Simulation summary

We ran DFT (r2SCAN) on GeSiC [Ima2] and found that its atomic volume is 13.7 Å³ per atom.

We ran SevenNet-0 (machine-learned potential) on the Cr-Mo-Ni compound CrMo4Ni [No. 156] and found that its second-order elastic constant C11 is 339.3 GPa, its second-order elastic constant C12 is 272.8 GPa, its second-order elastic constant C13 is 203.5 GPa, its second-order elastic constant C33 is 396.6 GPa and its second-order elastic constant C44 is 21.29 GPa.

When NaLi2Rh3O6 [R-3] is calculated with TPSS, the average electron effective mass is 0.78 m_0.

We ran OFR2 on wurtzite cadmium selenide (uniaxial strain ∥ [1-100]: +2.4%) and found that its atomic volume is 28.4 Å³ per atom. In the lab, unstrained CdSe (P63mc) shows a volume of 28.05 Å³/atom (diffraction).